InGaAlBSb4 in P222
functional: PET-MAD-S 1.6 (machine-learned potential)
modulus of rigidity (Hill average): 31.73 GPa
polycrystalline Young's modulus (Hill): 80.26 GPa
ω_max(Γ) of the simulation cell: 457.6 cm^-1
energy relative to the composition-weighted average of Ga2AlBSb4 and In2AlBSb4 in their P-42m forms: 9.971 meV per atom
Poisson's ratio from the Hill-averaged bulk and shear moduli: 0.265
theoretical Vickers hardness (Hv, empirical model): 4.791 GPa

gold vanadium oxide AuVO3 in #8
functional: HSE06
calculated smallest direct gap: 2.532 eV

RbCuS in P63/mmc
functional: HSE06
C13: 15.10 GPa
C33: 62.23 GPa
C44: 18.37 GPa
Poisson's ratio from the Hill-averaged bulk and shear moduli: 0.239
longitudinal acoustic velocity (polycrystalline average): 4.230 km/s
transverse acoustic velocity vT in polycrystalline form: 2.478 km/s

SrAl2O4 in P21
functional: HSE06
average volume per atom: 14 Å3/atom
experiment: volume = 13.71 Å³/atom (diffraction)

NbW in Cmmm, at 5 GPa
functional: GGA-PBEsol
density of states within about 0.2 eV of the Fermi energy: 0.579 states/eV per atom
average Fermi velocity: 8.004 10⁵ m/s
isotropically averaged Drude plasma energy: 8.347 eV
bulk resistivity × MFP, directional mean: 6.592 10⁻¹⁶ Ω m²

gallium aluminum phosphide Ga2Al3P5 in #160, at 4 GPa
functional: LDA
average volume per atom: 19 Å3/atom

Al3 N2 P1 in #156, +1.5% shear strain between [0001] and [11-20]
functional: GGA-PBEsol
remark: without LO-TO splitting
highest-frequency Γ mode without LO–TO splitting: 746 cm^-1

barium aluminum gallium selenide BaAlGaSe4 in #40
functional: r2SCAN+D4
directionally averaged hole effective mass (harmonic mean): 0.732 m₀

nickel indium silicide Ni3InSi2 in #191
functional: GGA-PBEsol
ab-plane ρ × λ: 23.01 10⁻¹⁶ Ω m²
c-axis resistivity scaling figure of merit (ρ0λ): 8.434 10⁻¹⁶ Ω m²
Poisson's ratio from the Hill-averaged bulk and shear moduli: 0.286
longitudinal acoustic velocity (polycrystalline average): 6.236 km/s
transverse acoustic velocity vT in polycrystalline form: 3.414 km/s
Debye temperature (elastic): 473.8 K

SrHfV2O8 in C2/m, -1.5% uniaxial strain along [001]
functional: rSCAN
calculated smallest direct gap: 3.523 eV

boron nitride in #216, -1.5% uniaxial strain along [111]
functional: non-SCC DFTB (tight binding)
total energy per atom referenced to zero strain: 3.205 meV per atom
σ_uniaxial (tensile > 0): -11.10 GPa

rubidium potassium magnesium hydride RbKMgH4 in #107
functional: PBEsol+D4
modulus of rigidity (Hill average): 16.99 GPa
polycrystalline Young's modulus (Hill): 41.02 GPa
C11: 50.09 GPa
C12: 14.11 GPa
C13: 10.42 GPa

SrLaSbS in R3m
functional: HISS+SOC
calculated smallest direct gap: 1.277 eV

tetracobalt nitride in #221
functional: r²SCAN
lattice constant a: 3.704 Å
ρ: 8.159 g cm⁻³
avg. NN distance rNN: 2.006 Å
shortest Co–X distance (X in the first shell): 1.852 Å
longest Co bond length in the first coordination shell: 2.619 Å
experiment: a = 3.738 Å

Mg3 O8 Si2 Zn1 in #8
functional: r²SCAN
heat of formation: -2.7 eV/atom

lanthanum gold oxide LaAuO2 in #166
functional: QSGW
calculated bandgap: 4.8 eV

GaB2NP2 in P3m1
functional: SCAN
CBM effective mass: 0.24 m₀

InGaSTe in P3m1
functional: B3LYP
calculated bandgap: 1.0 eV

magnesium zinc telluride MgZn2Te3 in #157
functional: HSE06
calculated smallest direct gap: 2.236 eV

indium orthovanadate in #30, on the lattice of InNbO4
functional: mBEEF
calculated bandgap: 2.3 eV

Cs2AuCl in P4/mmm
functional: GGA-PBEsol
average volume per atom: 35 Å3/atom

CaSn3PbS5 in Imm2
functional: r2SCAN+rVV10
average volume per atom: 24 Å3/atom

rock-salt baria in #225, -0.5% biaxial strain in the (001) plane
functional: DD-r2SCANH
calculated bandgap: 4.1 eV
experiment: unstrained BaO (cubic, Fm-3m): band gap = 3.8 eV (300 K)

Au2 P2 S1 Se3 in #1
functional: PBEsol+D3(BJ)
density of states within about 0.2 eV of the Fermi energy: 0.153 states/eV per atom